We ran HSE06 on the sodium chromium hafnium telluride NaCrHfTe4 [#8] (ferromagnetic (010) planes stacked antiferromagnetically) and found that its net moment is 0.0 μB/atom.

When FeOCl [P2/c] (on the lattice of FeOBr) is calculated with HSE06, the net moment is 0.0 μB/atom.

We ran LDA on CsMoSO6 [P312] and found that its net moment is 0.0 μB/atom.

We ran HSE06 on the scandium chromium nitride Sc3CrN4 [#13] (remark: not the ground state) and found that its net moment is 0.4 μB/atom.

We ran HSEsol on the scandium chromium aluminum oxide ScCr2AlO6 [#146] and found that its net moment is 0.6 μB/atom.

We ran LDA on intermetallic IrCo5 [#189] and found that its net moment is 1.3 μB/atom.

When the chromium cadmium carbide Cr2CdC [#8] (moments aligned in the same direction) is calculated with HISS (remark: doubtful: the cell isn't fully relaxed), the net moment is 1.7 μB/atom.

When intermetallic IrNi5 [#189] (-1.5% (0001) biaxial strain) is calculated with r2SCAN, the net moment is 0.8 μB/atom.

When the sodium manganese fluoride Na2MnF6 [#162] (ferromagnetic (0001) planes stacked antiferromagnetically) is calculated with TM, the net moment is 0.0 μB/atom.

We ran r²SCAN+SOC on CeMnNiGe2 [I-4m2] and found that its net moment is 0.9 μB/atom.

We ran r2SCAN on intermetallic CuCo2Sn2 [#51] (+0.8% (100) biaxial strain) and found that its net moment is 0.3 μB/atom.

We ran r2SCAN on Cs2NiGe2O6 [C2221] and found that its net moment is 0.2 μB/atom.

We ran PBEsol on intermetallic FeNi9Zn2 [#123] (-2% (001) biaxial strain) and found that its net moment is 0.5 μB/atom.

When ordered MnAl0.5Ga0.5 [#123] is calculated with HSE06, the net moment is 2.0 μB/atom.

When Au2Co2TeO6 [#12] (+4.5% (010) biaxial strain) is calculated with PBEsol, the net moment is 0.5 μB/atom.

We ran HSE06+D3(BJ) on 2H-vanadium disulfide and found that its net moment is 0.3 μB/atom.

When C12H36Cl12O6S6Tc3 [P-1] is calculated with r²SCAN+rVV10, the net moment is 0.1 μB/atom.

We ran PBEsol on H4MnAs3NS6 [#146] (+2.25% (0001) biaxial strain) and found that its net moment is 0.3 μB/atom.

We ran PBEsol on the terbium platinum phosphide TbPtP [#216] and found that its net moment is 2.0 μB/atom.

When intermetallic NiCo4 [#139] is calculated with PBEsol, the net moment is 1.4 μB/atom.

When FeBiO4 [I41/a] (at 6 GPa) is calculated with r²SCAN-L, the net moment is 0.5 μB/atom.

When intermetallic Hf4Ru3Co [#47] (+0.5% (001) biaxial strain) is calculated with MS0, the net moment is 0.2 μB/atom.

When V2TiReS8 [Pmm2] is calculated with r²SCAN+D3(BJ), the net moment is 0.1 μB/atom.

We ran v2-sregTM on intermetallic EuPd5 [#191] (constrained to the EuNi5 lattice) and found that its net moment is 1.1 μB/atom.

When Pb2Cr3As2O2 [#119] (-3% (001) biaxial strain, out-of-plane dimension fixed) is calculated with HSE06, the net moment is 0.4 μB/atom.

We ran PBEsol on the iron gallium germanide Fe6GaGe [#187] (-3% (0001) biaxial strain, out-of-plane dimension fixed) and found that its net moment is 1.4 μB/atom.

We ran PBEsol+SOC on C4H24Cl2N8NiO8S4 [#2] and found that its net moment is 0.0 μB/atom.

When the iron boride Fe5B2 [#15] is calculated with r2SCAN, the net moment is 1.6 μB/atom.

We ran PBEsol on Sc2TiInO6 [R3] and found that its net moment is 0.1 μB/atom.

We ran PBEsol+SOC on hcp cobalt (up-up-down-down spin configuration) and found that its net moment is 0.0 μB/atom. In the lab, Co (P63/mmc) shows a saturation moment per atom of 1.72 μB (single crystal, Magnetization curves down to 2.4 K).

We ran HSE06 on CrPSe3 [C2/m] and found that its net moment is 0.6 μB/atom.

When intermetallic VPd6Au2 [#12] (+1.5% [001]/[010] shear strain) is calculated with PBEsol, the net moment is 0.1 μB/atom.